Computed values

| Compound | Symmetry | Functional | Remark | top zone-centre optical mode [cm-1] | observed |
|---|---|---|---|---|---|
| cadmium oxide CdO | Fm-3m | PBE+D3(BJ) | without LO-TO splitting | 250 | highest zone-centre phonon = 262 cm⁻¹ (rocksalt, infrared measurements) |